Computed values

Sc$_2$Ba$_3$O$_5$I$_2$ (I4/mmm, no. 139) | an optimally tuned hybrid (PBE-based) | tuned share of exact exchange at short range 49.8 % | spread of the Wannier function that it's tuned on 2.59 Å²
ZnTe incorporating 3% MgTe and 10^18.3 phosphorus atoms per cm³, grown at 1000 °C with anion share 0.55 under a hydrogen pressure of 10^0 bar and subsequently heat-treated at 450 °C | r2SCAN | log10 of the holes per cm³ 18.66 | log10 of the solubility per cm³ 20.08 | supersaturation -0.787 eV
Zn$_3$TeSe$_2$ (P3m1, no. 156) | r2SCAN+rVV10 | energy of formation -0.70 eV/atom
RuCeC$_2$ (Amm2, no. 38) | r2SCANh | energy of formation -0.29 eV/atom
Tb$_2$CH$_2$ (P-3m1, no. 164) | r2SCAN | energy of formation -0.67 eV/atom
Ga$_2$BeI$_4$ (P2$_1$, no. 4) | r2SCAN+rVV10 | energy of formation -0.43 eV/atom
WS$_2$ doped to 10^18 atoms/cm³ with arsenic and to 10^19.3 atoms/cm³ with chlorine (grown at 650 °C, anion share 0.3) | r2SCAN | log10 of the holes per cm³ 0.7752 | supersaturation 0.972 eV
K2HfTeO6 (Fm-3m) | r2SCAN+rVV10 | calculated band gap 3.31 eV
ZnHg$_2$BaS$_4$ (I222, no. 23) | HSE06 | calculated band gap 2.07 eV
NiBe4Al (R-3m) | r2SCAN | density 3.72 g/cm³ | energy above competing phases 42 meV/atom | cohesive energy 4.17 eV/atom | states at Fermi level 0.17 per eV per atom
CsInHf2O6 (P-1), (001) surface | r2SCAN+rVV10 | surface energy 0.39 J/m2
Ga$_2$BeSe$_4$ (I-4, no. 82) | r2SCAN | density 4.91 g/cm³ | energy above competing phases -8 meV/atom | cohesive energy 3.58 eV/atom
BaSi$_2$ (P6/mmm, no. 191), (11-21)-oriented surface | r2SCAN+rVV10 | surface energy 0.58 J/m2
Si: silicon with 1 As, 1 F and 2 H added, and 2 Si removed, structure d2d184 | PBEsol | energy from the start -1.45 eV
PbPd$_3$ (Pm-3m, no. 221) | r2SCAN+rVV10 | energy of formation -0.33 eV/atom; vs measured: formation enthalpy = -118 kJ/mol (give or take 0.032, by direct synthesis calorimetry)
HF with formic acid, 250 °C, 3000 Pa | PBE-D3 (remark: the pressure is the additive's, beside 1,000 Pa of HF) | helper's saddle energy on nitride -0.55 eV | helper's share of the nitride's rate 0.89 | helper's saddle energy on oxide 0.03 eV | log10 of the nitride's etch rate in nm/min 0.39 | log10 of the selectivity for nitride 3.85